Computed values

With r2SCAN+rVV10, we obtain for the (102) face of HgBeTe2 (#122) a surface energy of 0.39 J/m^2.
With r²SCAN, we obtain for the (111) face of RuIr7 (#225) an adsorption energy E_ads of O at the r2SCAN level of 0.33 eV, a CO adsorption energy using the regularized-restored SCAN (r²SCAN) functional of -2.15 eV and a r²SCAN adsorption energy difference ΔE_O − ΔE_CO of 2.478 eV.
Calculations on LiCuIn2Te4 (#82) with the study of doping limits (r2SCAN, against HSE06's band edges) yield an n-type dopability limit below the conduction-band minimum (CBM) of 0.39 eV and a p-type pinning energy relative to the VBM of 0.12 eV.
With r²SCAN, we obtain for Th3Ni3Sn4 (#220) a mass per unit volume of 9.92 g/cm³, an E_compound − E_competing phases of 21 meV/atom, a cohesive energy of the solid of 5.09 eV per atom and a total DOS at the Fermi energy of 1.06 per eV per atom.
Calculations on Zr2CrFe3 (Amm2) with r²SCAN yield a mass per unit volume of 7.25 g/cm³, an E_compound − E_competing phases of 58 meV/atom, a cohesive energy of the solid of 4.90 eV per atom and a total DOS at the Fermi energy of 0.59 per eV per atom.
Calculations on Gd(OH)S (#11) with r²SCAN yield a mass per unit volume of 5.32 g/cm³, an E_compound − E_competing phases of -14 meV/atom and a cohesive energy of the solid of 5.26 eV per atom.
Calculations on Ba7W4O19 (#12) with r²SCAN yield a r2SCAN-calculated ε_inf of 4.33.
In the lab, Sn2(BF4)F3 (P21/c) shows a volume of 16.80 Å³/atom (diffraction). Calculations on Sn2(BF4)F3 (#62) with r2SCAN+rVV10 yield a volume per atom of 15.2 Å^3/atom.
With the study of adsorption in HSE06+D4 (starting from r2SCAN's structures), we obtain for the (130) surface of Ti4GaN2 (Cmcm) an O adsorption energy (HSE06+D4) of -2.66 eV.
With r²SCAN, we obtain for ZrTi4N (C2/c) a formation enthalpy of -0.68 eV per atom.
In the lab, CuAu (tetra-auricupride, P4/mmm) shows a density of 15.03 g/cm³. Calculations on CuAu II with r²SCAN yield a mass per unit volume of 14.87 g/cm³, an E_compound − E_competing phases of -5 meV/atom, a cohesive energy of the solid of 3.71 eV per atom and a total DOS at the Fermi energy of 0.26 per eV per atom.
With r2SCAN+rVV10, we obtain for the (120) surface of Zn5Se4S (I-4) (against: water) a semilocal ionisation potential IP = E_vac − EV of 6.02 eV and a semilocal EA of 4.00 eV.
With HSE06, we obtain for CuGa31Sb8As24 (#160) a theoretical band gap Eg of 0.00 eV.
With r²SCAN, we obtain for BaVO3 (#221) a maximum atomic magnetic moment μ_max of 0.87 μ_B, a saturation magnetisation μ_0M_s of 0.19 T, a Fermi-level spin polarization magnitude of 100 % and a lowest energy among non-FM spin configurations, referenced to FM of 13 meV per magnetic atom.
Calculations on Ba2TiS4 (#62) with r2SCAN+rVV10 yield a formation enthalpy of -2.14 eV per atom.
With r²SCAN, we obtain for the (010) face of Ti3Nb2Mo (#11) a vacuum work function of 4.50 eV.